First-principles data

Experiment gives unstrained MgAu (Pm-3m) a volume of 17.48 Å³/atom (diffraction). Within EAM (force field), B2 MgAu (Pm-3m) ((111) plane strained biaxially by -1.5%) is found to have an atomic volume of 19 Å³/atom.

Within MACE-MPA-0 (machine-learned potential), cubic antiperovskite Ca3NP is found to have a lowest zone-centre optic mode frequency (negative when imaginary) of 106.0 1/cm.

Within PET-OMAD-S+D3(BJ) (machine-learned potential), monoclinic Cd3Bi2S2Cl8 (C2/m) is found to have a bulk modulus B0 of 36 GPa.

In the lab, unstrained MgO (cubic, Fm-3m) shows a band gap of 7.5 eV. MgO (Fm-3m) (+1.5% uniaxial strain along [110]) was studied in GW (G0W0@PBE), where its calculated minimum direct band gap equals 6.702 eV.

NbZrSi2O8 (I-4m2) (+3.6% uniaxial strain along [001]) was studied in PET-OMat-S (machine-learned potential), where its atomic volume equals 11 Å³/atom.

orthorhombic WTiO4 (Cmmm) was studied in r²SCAN (remark: doubtful: it includes the strain energy of another functional's geometry), where its formation energy per atom equals -2.6 eV per atom.

monoclinic ordered Cd0.75Zn0.25Se (Pm) (under uniaxial strain of +2.4% in the [100] direction, other dimensions fixed) was studied in HSE06@PBE, where its calculated minimum direct band gap equals 1.373 eV.

Within GGA-PBE, trigonal Cu2GaAlO4 (P-3m1) is found to have an arithmetic mean of the Voigt and Reuss shear moduli of 67.86 GPa, a polycrystalline Young's modulus (Hill) of 178.2 GPa, a C11 of 250.4 GPa, a C12 of 77.21 GPa and a C13 of 88.28 GPa.

Within r²SCAN, cubic MgLi2 (Fd-3m) ((001) plane strained biaxially by -1%) is found to have an atomic volume of 20 Å³/atom.

cubic PbTiO3 (Pm-3m) (started as Pm-3m) was studied in PBEsol+U, where its calculated minimum direct band gap equals 1.986 eV.

rock-salt SiC (Fm-3m) was studied in LDA, where its DOS within ~0.2 eV of EF equals 0.129 states/eV per atom, its E − E(P63mc, form 1) equals 674.8 meV atom⁻¹ and its mean magnitude of the group velocity on the Fermi surface equals 5.099 10⁵ m/s.

Within GGA-PBE, rhombohedral Li2CaMn3O8 (R-3m) (remark: without LO-TO splitting) is found to have a highest-frequency Γ mode without LO–TO splitting of 628 1/cm.

When AlAs (F-43m) is measured, the volume is 22.67 Å³/atom (diffraction). Within GFN1-xTB (tight binding), AlAs is found to have an atomic volume of 22 Å³/atom.

When unstrained GaN (P63mc) is measured, the volume is 11.52 Å³/atom (diffraction). Within revPBE+D3, zinc-blende GaN (F-43m) (uniaxially strained by +0.8% along [001]) is found to have an atomic volume of 12 Å³/atom.

A 2D sheet of InCl (lattice fixed to that of InBr) was studied in GGA-PBE, where its average nearest-neighbor distance ⟨dNN⟩ equals 2.795 Å, its vertical distance between the top and bottom atoms equals 3.186 Å and its Cl-site bond length averaged over the 5 nearest neighbours equals 3.221 Å.

Within GGA-PBEsol, rhombohedral MgS2 (R-3m) (+1.5% [0001]/[1-100] shear strain) is found to have a strain energy per atom of 0.351 meV atom⁻¹ and a σ_shear of 0.365 GPa.

Experimentally, unstrained C (Fd-3m) has a volume of 5.67 Å³/atom (diffraction). 4H-C (uniaxially strained by +0.8% along [0001]) was studied in SCC-DFTB (tight binding), where its atomic volume equals 6 Å³/atom.

cubic KOs2S6 (Fd-3m) (at a pressure of 4 GPa) was studied in r²SCAN, where its DOS within ~0.4 eV of EF equals 0.738 states/eV per atom.

GaAlBP3 (Cm) was studied in MACE-MPA-0 (machine-learned potential) (remark: doubtful: it includes the strain energy of another functional's geometry), where its formation energy per atom equals -0.1 eV per atom.

orthorhombic Zr3GeO8 (Pmmm) was studied in GGA-PBE, where its calculated minimum direct band gap equals 1.265 eV.

Within HSE06@PBE, trigonal HfGe2SiO8 (P3) is found to have a calculated band gap of 5.4 eV.

tetragonal BaSrHf2O6 (I-42m) was studied in SevenNet-0 (machine-learned potential) (remark: without LO-TO splitting), where its highest-frequency Γ mode without LO–TO splitting equals 788 1/cm.

trigonal ordered AlAs0.5P0.5 (P3m1) (P3m1 configuration, 17% heteroatomic pairs) was studied in r²SCAN, where its calculated band gap equals 1.6 eV.

Within GGA-PBEsol, monoclinic Rb4NCl (C2/m) ((001) plane strained biaxially by -1.2%) is found to have a strain energy per atom of 0.452 meV atom⁻¹ and an average of the two in-plane principal stresses (tension taken as positive) of -0.117 GPa.

ErGd2Zn9 (R-3m) was studied in PBE+U, where its lattice parameter along the a axis equals 5.454 Å and its unit-cell edge length c equals 25.88 Å.

Measurements on unstrained SiO2 (quartz, P3121) find a static permittivity of 4.5 (approximate). Within GGA-PBEsol, α-quartz SiO2 (P3221) (+0.75% uniaxial strain along [0001]) is found to have a static dielectric constant ε0 of 5.

orthorhombic Ga6SbBi5 (Pmm2) was studied in MACE-MPA-0 (machine-learned potential) (remark: without LO-TO splitting), where its highest-frequency Γ mode without LO–TO splitting equals 184 1/cm.

rhombohedral BiSbTe3 (R3m) was studied in PBE+D3(BJ), where its lowest zone-centre optic mode frequency (negative when imaginary) equals 46.43 1/cm.

Within GGA-PBE, rhombohedral InGaAl2O6 (R3) ((0001) plane strained biaxially by -1.2%) is found to have a conduction-band effective mass of 0.32 m_0.

In experiments on ZnF2 (P42/mnm), a = 4.703, c = 3.134 Å (296 K) and the density is 4.95 g/cm³ (tetragonal). rutile ZnF2 was studied in GGA-PBE, where its lattice parameter along the a axis equals 4.794 Å, its unit-cell edge length c equals 3.179 Å, its theoretical density equals 4.699 g/cm³, its average nearest-neighbor distance ⟨dNN⟩ equals 2.062 Å, its shortest bond length from F to its first coordination sphere equals 2.062 Å and its longest F bond length in the first coordination shell equals 2.071 Å.

Within GGA-PBE, La7Co4Ni12 (I-42m) is found to have an atomic volume of 17 Å³/atom.

orthorhombic TiSiO4 (Pmma) ((001) plane strained biaxially by +1.5%) was studied in PET-OMat-S (machine-learned potential), where its strain energy per atom equals 2.550 meV atom⁻¹ and its average of the two in-plane principal stresses (tension taken as positive) equals 1.309 GPa.